DFT-PBE predicts that orthorhombic Cu3BiP2Cl2 [Fmm2, orthorhombic] (remark: doubtful) has a mean electron mass of 0.81 m_e.
LDA+SOC gives cubic CuAg2Sn [Fm-3m, cubic] (at the lattice parameters of LiAg2Sn) a density of states within about 0.2 eV of the Fermi level of 0.241 states/eV per atom and a mean Fermi velocity of 10.90 10⁵ m/s.
DFT-PBE gives orthorhombic ordered Si0.5Ge0.5 [Pmma, orthorhombic] ((100)-plane biaxial strain: +1.2%) a lowest optical phonon at the zone centre (negative if imaginary) of 101.2 cm⁻¹.
PET-OMat-S (machine-learned potential) predicts that monoclinic CoNi2Cu [C2/m, monoclinic] ((001)-plane biaxial strain: +2%) has an energy relative to the unstrained cell of 7.095 meV/atom and a mean in-plane stress, positive in tension of 4.976 GPa.
DFT-PBEsol gives trigonal TiNb [P3m1, trigonal] a density of states within about 0.2 eV of the Fermi level of 1.406 states/eV per atom.
DFT-PBEsol predicts that orthorhombic Mn2Co2PdNi3 [Pmm2, orthorhombic] has a density of states within about 0.2 eV of the Fermi level of 1.261 states/eV per atom, a spin polarisation near the Fermi level of 17.30 % and a largest spin moment on one atom of 3.245 μB.
DFT-PBEsol predicts that Si2N2O [Cmc21] (-1% biaxial strain in the (100) plane) has a lattice constant a of 8.964 Å, a lattice constant b of 5.466 Å, a lattice constant c of 4.819 Å, a density of 2.818 g/cm³, a mean distance to the nearest neighbour of 1.668 Å and a shortest distance from Si to its first shell of neighbours of 1.634 Å. When Si2N2O (Cmc21) is measured, a = 8.843, b = 5.473, c = 4.835 Å (diffraction, on the paper's own axes). When unstrained Si2N2O (orthorhombic, Cmc21) is measured, the density is 2.81 g/cm³ (theoretical (full) density).
rVV10 gives monoclinic NiI2 [C2/m, monoclinic] ([100] axis strained uniaxially by -2.4%) a volume of 29.3 Å³/atom.
PW91 predicts that Co4HfZrSi4 [Cmmm] (+1.8% shear strain between [010] and [100]) has a density of states within about 0.2 eV of the Fermi level of 0.497 states/eV per atom.
PBE0 predicts that CdZnNCl [P3m1] has a calculated smallest direct gap of 0.828 eV.
DFT-HSE06 predicts that tetragonal Pb2HfTiO6 [P4mm, tetragonal] (remark: doubtful: the k-points may have missed a band edge, or a crossing of bands) has a calculated band gap of 3.75 eV.
DFT-HSE06 predicts that orthorhombic ordered Ge0.875Si0.125 [Pmm2, orthorhombic] ((100)-plane biaxial strain: +3%) has a calculated band gap of 0.20 eV.